{"formula": "MnHgTe2 (manganese mercury telluride)", "sg": "R-3m, rhombohedral", "case": "Al dopant on a Hg site (AlHg), 1 of 7 replaced", "xc": "HSE06 hybrid DFT", "net spin magnetic moment per cell [μ_B]": 24.97, "maximum spin magnetic moment on a single atom [μ_B]": 4.109}
{"formula": "Hf3SSe2Te3", "sg": "R3, rhombohedral", "case": "freestanding sheet, 1 monolayer", "xc": "rev-vdW-DF2", "workfunction [eV]": 4.88}
{"formula": "Ta-Nb compound Ta2Nb", "sg": "I4/mmm, tetragonal", "case": "(100) slab, 9.8 Å thin film", "xc": "DFT (PBEsol)", "workfunction [eV]": 3.82}
{"formula": "Y2AuCuSi2 (yttrium gold copper silicide)", "sg": "P-6m2, hexagonal", "case": "(11-20) slab, 4.2 Å thin film", "xc": "r2SCAN+SOC", "IP [eV]": 4.11}
{"formula": "Ti5CrRh4", "sg": "P4/mmm", "case": "(110) surface, 8.4 Å film", "xc": "r2SCAN meta-GGA", "remark": "doubtful", "workfunction [eV]": 4.25}
{"formula": "YFe2BSi", "sg": "I4mm, tetragonal", "case": "(100) slab, 5.6 Å thin film", "xc": "r2SCAN meta-GGA", "total magnetic moment per atom [Bohr magnetons per atom]": 0.79}
{"formula": "Ca-Cu-Bi compound CaCuBi", "sg": "P-62m, hexagonal", "case": "(10-10) slab, 6.2 Å thin film", "xc": "r2SCAN+D3(BJ)-ATM", "surface formation energy [J m⁻²]": 0.96}
{"formula": "Mg-Au-Zn compound Mg4Au2Zn", "sg": "R-3m, rhombohedral", "xc": "r2SCAN meta-GGA", "DOS near E_F (about ±0.4 eV) [states/eV per atom]": 0.268}
{"formula": "Sr2Rh3PdGe4 (strontium rhodium palladium germanide)", "sg": "P-4m2, tetragonal", "xc": "optB86b-vdW", "DOS near E_F (about ±0.4 eV) [states/eV per atom]": 0.625}
{"formula": "orthorhombic AgCNS", "lab value": "AgCNS (C2/c): band gap 3.4 eV (powder, nanostructure, diffuse reflectance)", "xc": "HSE06 hybrid DFT", "calculated max. energy gap near E_F [eV]": 3.446, "calculated energy separation between the highest filled and lowest empty states [eV]": 3.446}
{"formula": "ordered Zr0.5Ti0.5I2", "case": "vanadium dopant on a Zr site in a sheet, 1 of 6 replaced", "xc": "DFT (PBEsol)", "IP [eV]": 3.92}
{"formula": "CaMg2Au3", "sg": "P4/mmm", "xc": "DFT-LDA", "calculated band gap [eV]": 0.00}